DFT results

We ran PBEsol on HSE06 bands+SOC on α-BeO (P = 10 GPa) and found that its electron mobility at 300 K (mean over directions) is 391.3 cm²/(V s), its electron mobility at 300 K (in the basal plane) is 401.7 cm²/(V s) and its electron mobility at 300 K (along c) is 370.4 cm²/(V s).

We ran PBEsol on HSE06 bands+SOC on zinc-blende GaAs (space group F-43m) and found that its electron mobility at 300 K (mean over directions) is 9152 cm²/(V s), its electron mobility at 300 K (in the strained plane, on average) is 9152 cm²/(V s), its electron mobility at 300 K (normal to the strained plane) is 9152 cm²/(V s), its hole mobility at 300 K (mean over directions) is 401.4 cm²/(V s), its hole mobility at 300 K (in the strained plane, on average) is 401.4 cm²/(V s) and its hole mobility at 300 K (normal to the strained plane) is 401.4 cm²/(V s). As measured, it has an electron mobility of 8500 cm²/(V s) (cubic, 300 K) and a hole mobility of 400 cm²/(V s) (bulk).

When ordered In₀.₅Sc₀.₅N (space group #156) is calculated with PBEsol on HSE06 bands+SOC, the electron mobility at 300 K (mean over directions) is 610.3 cm²/(V s), the electron mobility at 300 K (in the basal plane) is 747.4 cm²/(V s), the electron mobility at 300 K (along c) is 336.3 cm²/(V s), the hole mobility at 300 K (mean over directions) is 16.45 cm²/(V s) and the hole mobility at 300 K (in the basal plane) is 24.56 cm²/(V s).

We ran PBEsol on HSE06 bands+SOC on NaCl-type BaTe and found that its electron mobility at 300 K (mean over directions) is 56.12 cm²/(V s), its electron mobility at 300 K (along the stress) is 56.12 cm²/(V s), its electron mobility at 300 K (across the stress, on average) is 56.12 cm²/(V s), its hole mobility at 300 K (mean over directions) is 39.41 cm²/(V s), its hole mobility at 300 K (along the stress) is 39.41 cm²/(V s) and its hole mobility at 300 K (across the stress, on average) is 39.41 cm²/(V s).

When SiC (space group #187) is calculated with PBEsol on HSE06 bands+SOC, the electron mobility at 300 K (mean over directions) is 217.0 cm²/(V s), the electron mobility at 300 K (in the basal plane) is 286.3 cm²/(V s), the electron mobility at 300 K (along c) is 78.43 cm²/(V s), the electron mobility at 300 K (in the strained plane, on average) is 286.3 cm²/(V s), the electron mobility at 300 K (normal to the strained plane) is 78.43 cm²/(V s) and the hole mobility at 300 K (mean over directions) is 63.43 cm²/(V s). Experimentally, SiC (4H, P63mc) has an electron mobility of 1000 cm²/(V s) (in the basal plane, 298 K, low doping) and an electron mobility of 1000 cm²/(V s) (along c, 298 K, light doping, 1e14 cm-3). Experimentally, SiC (phase not stated) has an electron mobility of 400 cm²/(V s) and a hole mobility of 40 cm²/(V s) (300 K, drift mobility, purest material).

When BaAlGeH (space group #156) is calculated with PBEsol on HSE06 bands+SOC, the electron mobility at 300 K (mean over directions) is 129.7 cm²/(V s), the electron mobility at 300 K (in the basal plane) is 171.4 cm²/(V s), the electron mobility at 300 K (along c) is 46.34 cm²/(V s), the hole mobility at 300 K (mean over directions) is 160.6 cm²/(V s), the hole mobility at 300 K (in the basal plane) is 199.5 cm²/(V s) and the hole mobility at 300 K (along c) is 82.59 cm²/(V s).

We ran PBEsol on HSE06 bands+SOC on antifluorite Li2S (space group Fm-3m) (+4.5% shear strain between [110] and [001]) and found that its electron mobility at 300 K (mean over directions) is 127.9 cm²/(V s).

When CdTe ((001) biaxial strain, ε = +1%) is calculated with PBEsol on HSE06 bands+SOC, the electron mobility at 300 K (mean over directions) is 1292 cm²/(V s), the electron mobility at 300 K (in the strained plane, on average) is 1289 cm²/(V s), the electron mobility at 300 K (normal to the strained plane) is 1297 cm²/(V s), the hole mobility at 300 K (mean over directions) is 109.2 cm²/(V s), the hole mobility at 300 K (in the strained plane, on average) is 99.35 cm²/(V s) and the hole mobility at 300 K (normal to the strained plane) is 129.0 cm²/(V s). Measurements on unstrained CdTe (F-43m) find an electron mobility of 1050 cm²/(V s) (300 K, low field). Measurements on unstrained CdTe (zinc blende, F-43m) find a hole mobility of 100 cm²/(V s) (approximate).

We ran PBEsol on HSE06 bands+SOC on c-BP (uniaxial strain ε = +1.6% along [001]) and found that its electron mobility at 300 K (mean over directions) is 1688 cm²/(V s), its electron mobility at 300 K (along the stress) is 2360 cm²/(V s), its electron mobility at 300 K (across the stress, on average) is 1352 cm²/(V s), its hole mobility at 300 K (mean over directions) is 1891 cm²/(V s), its hole mobility at 300 K (along the stress) is 2373 cm²/(V s) and its hole mobility at 300 K (across the stress, on average) is 1650 cm²/(V s). Experiment gives unstrained BP (F-43m) an electron mobility of 40 cm²/(V s) (300 K). Experiment gives unstrained BP (zincblende, F-43m) a hole mobility of 500 cm²/(V s) (300 K, heavy holes).

When B1 SrTe ((111) biaxial strain, ε = +2.4%) is calculated with PBEsol on HSE06 bands+SOC, the electron mobility at 300 K (mean over directions) is 63.95 cm²/(V s), the electron mobility at 300 K (in the strained plane, on average) is 63.71 cm²/(V s), the electron mobility at 300 K (normal to the strained plane) is 64.45 cm²/(V s), the hole mobility at 300 K (mean over directions) is 59.81 cm²/(V s), the hole mobility at 300 K (in the strained plane, on average) is 50.73 cm²/(V s) and the hole mobility at 300 K (normal to the strained plane) is 77.97 cm²/(V s).

We ran PBEsol on HSE06 bands+SOC on GaBP₂ (space group #160) and found that its electron mobility at 300 K (mean over directions) is 478.0 cm²/(V s), its electron mobility at 300 K (in the basal plane) is 440.0 cm²/(V s), its electron mobility at 300 K (along c) is 553.9 cm²/(V s), its electron mobility at 300 K (in the strained plane, on average) is 440.0 cm²/(V s), its electron mobility at 300 K (normal to the strained plane) is 553.9 cm²/(V s) and its hole mobility at 300 K (mean over directions) is 550.2 cm²/(V s).

We ran PBEsol on HSE06 bands+SOC on zinc-blende ZnO ((001) biaxial strain, ε = +1.5%) and found that its electron mobility at 300 K (mean over directions) is 314.8 cm²/(V s), its electron mobility at 300 K (in the strained plane, on average) is 313.9 cm²/(V s) and its electron mobility at 300 K (normal to the strained plane) is 316.4 cm²/(V s). When unstrained ZnO (adamantine, P63mc) is measured, the electron mobility is 200 cm²/(V s) (300 K, Hall mobility).

We ran PBEsol on HSE06 bands+SOC on c-BN and found that its electron mobility at 300 K (mean over directions) is 1147 cm²/(V s) and its hole mobility at 300 K (mean over directions) is 345.6 cm²/(V s). In the lab, it shows an electron mobility of 200 cm²/(V s) (zincblende, n-type, highest achieved, donor density 6e16 cm-3) and a hole mobility of 500 cm²/(V s) (cubic, 300 K).

We ran PBEsol on HSE06 bands+SOC on 2H-SnS₂ and found that its electron mobility at 300 K (mean over directions) is 73.82 cm²/(V s), its electron mobility at 300 K (in the basal plane) is 78.12 cm²/(V s), its electron mobility at 300 K (along c) is 65.23 cm²/(V s), its hole mobility at 300 K (mean over directions) is 17.49 cm²/(V s), its hole mobility at 300 K (in the basal plane) is 5.978 cm²/(V s) and its hole mobility at 300 K (along c) is 40.50 cm²/(V s). Experiment gives SnS2 (P-3m1) an electron mobility of 50 cm²/(V s) (single crystal), an electron mobility of 51.5 cm²/(V s) (295 K, Hall mobility, highest value in a review's table) and an electron mobility of 46 cm²/(V s) (single crystal, 298 K, n-type, vapor transport, annealed 500 C in sulfur).

When hexagonal ZnS is calculated with PBEsol on HSE06 bands+SOC, the electron mobility at 300 K (mean over directions) is 457.2 cm²/(V s), the electron mobility at 300 K (in the basal plane) is 450.3 cm²/(V s), the electron mobility at 300 K (along c) is 471.0 cm²/(V s), the electron mobility at 300 K (in the strained plane, on average) is 450.3 cm²/(V s), the electron mobility at 300 K (normal to the strained plane) is 471.0 cm²/(V s) and the hole mobility at 300 K (mean over directions) is 40.95 cm²/(V s). When ZnS (phase not stated) is measured, the electron mobility is 165 cm²/(V s) (300 K, undoped). When ZnS (wurtzite, P63mc) is measured, the electron mobility is 165 cm²/(V s) (along c, drift mobility). When ZnS (α, wurtzite, P63mc) is measured, the electron mobility is 165 cm²/(V s) (in the basal plane). When ZnS (β, zincblende, F-43m) is measured, the hole mobility is 10 cm²/(V s).

We ran PBEsol on HSE06 bands+SOC on SrAlGeH (space group #156) ((0001) biaxial strain, ε = +1%) and found that its electron mobility at 300 K (mean over directions) is 202.0 cm²/(V s), its electron mobility at 300 K (in the strained plane, on average) is 270.0 cm²/(V s), its electron mobility at 300 K (normal to the strained plane) is 66.00 cm²/(V s), its hole mobility at 300 K (mean over directions) is 226.5 cm²/(V s), its hole mobility at 300 K (in the strained plane, on average) is 259.3 cm²/(V s) and its hole mobility at 300 K (normal to the strained plane) is 160.8 cm²/(V s).